DFT results

tetragonal MoNi2Cu in P4/mmm, (1 1 0) surface plane, film thickness 5.5 Å
functional: LDA
remark: doubtful: it includes the strain energy of another functional's geometry
surface energy: 2.9 J/m²

monoclinic Sr2GeNAs in P2_1/m
functional: HSE
volume: 24 Å³ per atom

rhombohedral InCrO3 in R-3, (10-11) surface plane, film thickness 8.6 Å
functional: mBEEF
ionization energy: 5.6 eV

2H delafossite CuAlO2, Bi substituting for Cu, sublattice concentration 1/8
functional: r²SCAN
substitution energy: 1.5 eV

orthorhombic ScNbO4 in Cmmm
functional: B3LYP
theoretical band gap: 3.9 eV
measured: ScNbO4 (monoclinic wolframite-type, P2/c): band gap = 4.8 eV (powder, UV-vis diffuse reflectance)

tetragonal W2Pt6Cu3Ag in I4mm
functional: r²SCAN
volume: 15 Å³ per atom

tetragonal Ta3IrRh2 in P4/mmm, (1 0 1) surface plane, film thickness 5.5 Å
functional: HSE
theoretical band gap: 0.0 eV

hexagonal ZrNi2Sn in P6_3/mmc, (10-10) surface plane, film thickness 11.0 Å
functional: WC
density of states within about 0.2 eV of the Fermi level: 0.782 states/eV per atom

monoclinic RbKAgP in P2_1/m, neutral Ag-site vacancy, calculated in a cell of 32 atoms
functional: HSE
theoretical widest gap near the Fermi level: 1.524 eV
theoretical gap between filled and empty levels: 0.000 eV

Sn4GeS4Se in Cm, neutral Ge interstitial, 30-atom cell, from the pure elements
functional: r²SCAN
remark: doubtful: it includes the strain energy of another functional's geometry
formation energy: 2.6 eV

SrTl3, (111) slab, ≈8-Å-thick layer
functional: GGA-PBEsol
lattice constant a: 6.893 Å
mean distance to the nearest neighbour: 3.369 Å
height between the outermost atoms: 5.779 Å

tetragonal Ca2IrInN in P4/mmm, Rh substituting for Ir, sublattice concentration 1/6
functional: r²SCAN
substitution energy: 0.1 eV

trigonal Mg2ZnSb2 in P3m1, Cd substituting for Zn, sublattice concentration 1/9
functional: GGA-PBEsol
substitution energy: -0.1 eV

trigonal InGeTe3 in P-31m
functional: SCAN+rVV10
theoretical band gap: 0.6 eV

orthorhombic CaMgS2 in Cmcm, (0 0 1) surface plane, film thickness 8.2 Å
functional: PBEsol+D3(BJ)
ionization energy: 5.2 eV

rhombohedral Mg2YCu2Ge2 in R-3m, (11-20) surface plane, film thickness 10.5 Å
functional: LDA
remark: doubtful: it includes the strain energy of another functional's geometry
surface energy: 1.3 J/m²

trigonal RuRhCoAl3 in P3m1, (11-20) surface plane, film thickness 4.1 Å
functional: HSE
theoretical band gap: 0.0 eV

orthorhombic ordered In0.5Ga0.5As in Pmc2_1, (0 1 0) surface plane, film thickness 7.2 Å
functional: HSE
surface energy: 0.5 J/m²

orthorhombic Ir5RhAl6 in Cmmm, neutral Rh-on-Ir antisite defect (site 2 of 3), calculated in a cell of 36 atoms
functional: HSE
density of states within about 0.4 eV of the Fermi level: 0.190 states/eV per atom

scheelite-type LiLuF4, (1 0 1) surface plane, film thickness 9.2 Å
functional: OFR2
theoretical band gap: 6.1 eV
measured: bulk LiLuF4 (scheelite, I41/a): band gap = 11.0 eV

hexagonal perovskite Ba5Ta4O15, Gd substituting for Ba (site 1 of 3), sublattice concentration 1/5
functional: HSE
remark: doubtful
largest spin moment on one atom: 6.981 μB

tetragonal MgLaSn6 in P4/mmm
functional: vdW-DF2
density of states within about 0.4 eV of the Fermi level: 0.460 states/eV per atom

In5Ga3Te2Se6 in P3m1
functional: DD-r2SCANH
theoretical widest gap near the Fermi level: 1.002 eV
theoretical gap between filled and empty levels: 1.002 eV

Nb2IrPd in P4/mmm, (110) surface, 7.9 Å film
functional: r²SCAN
work function: 4.1 eV

Y3FeAl3Sn2 in P-62m, (10-10) surface, 18.6 Å film
functional: HSE
work function: 3.3 eV

tetragonal TiPd6In in P4/mmm, Mn substituting for Ti, sublattice concentration 1/4
functional: r²SCAN
lattice constant a: 3.952 Å
lattice constant c: 7.883 Å
mean distance from the doped site to its 12 nearest neighbours: 2.774 Å
change in volume per atom: 0.147 %

BaNiO3 in P63mc, Ru substituting for Ni, 1 in 6
functional: PBEsol+SOC
net spin moment of the cell: 1.989 μB
largest spin moment on one atom: 1.323 μB
largest orbital moment on one atom, in size: 0.101 μB

Ge-III, Mn substitutional (site 1 of 2), sublattice concentration 1/48
functional: GGA-PBEsol
theoretical gap between filled and empty levels: 0.000 eV

6H-Ba4Ta2O9 in P6_3/m, Re substituting for Ta, sublattice concentration 1/4
functional: GGA-PBEsol
net spin moment of the cell: 2 μB
largest spin moment on one atom: 0.850 μB

tetragonal Np2Ni2In in P4/mbm, (1 0 0) surface plane, film thickness 3.5 Å
functional: r²SCAN
remark: not the ground state
density of states within about 0.2 eV of the Fermi level: 0.691 states/eV per atom
spin polarisation near the Fermi level: 24.74 %
largest spin moment on one atom: 4.102 μB

chalcostibite CuSbS2 in Pnma, As substituting for Cu, 1 in 8
functional: r²SCAN
substitution energy: 2.8 eV

monoclinic BaZnIn in C2/m
functional: GGA-PBEsol
lowest optical phonon at the zone centre (negative if imaginary): 53.22 cm⁻¹